First-principles data

| compound | space group | case | lab value | method | result |
|---|---|---|---|---|---|
| Ag2PbSnSe4 | I-4 | - | - | GGA-PBE | a 6.249 angstrom; unit-cell edge length c 12.87 angstrom; density 5.667 g/cm^3; average nearest-neighbour interatomic distance 2.670 angstrom; shortest center-to-vertex distance in the Se coordination polyhedron 2.600 angstrom; first-shell Se bond distance (max.) 2.971 angstrom |
| LaNiSi | I4₁md | -1% equibiaxial strain in (001) | unstrained LaNiSi (I41md): a = 4.178, c = 14.066 Å (powder XRD) | DFT-LDA | a 4.072 angstrom; unit-cell edge length c 13.77 angstrom; density 6.566 g/cm^3; average nearest-neighbour interatomic distance 2.554 angstrom; shortest center-to-vertex distance in the Ni coordination polyhedron 2.323 angstrom; first-shell Ni bond distance (max.) 2.324 angstrom |
| AlGa | P4/mmm | at 8 GPa | - | GGA-PBE | a 2.877 angstrom; unit-cell edge length c 3.841 angstrom; density 5.050 g/cm^3; average nearest-neighbour interatomic distance 2.798 angstrom; shortest center-to-vertex distance in the Ga coordination polyhedron 2.798 angstrom; first-shell Ga bond distance (max.) 2.877 angstrom |
| CGe₃Si₂Sn₂ | R3m | -3% equibiaxial strain in (0001) | - | GGA-PBEsol | a 3.793 angstrom; unit-cell edge length c 39.46 angstrom; density 5.306 g/cm^3; average nearest-neighbour interatomic distance 2.271 angstrom; shortest center-to-vertex distance in the Ge coordination polyhedron 2.348 angstrom; first-shell Ge bond distance (max.) 2.625 angstrom |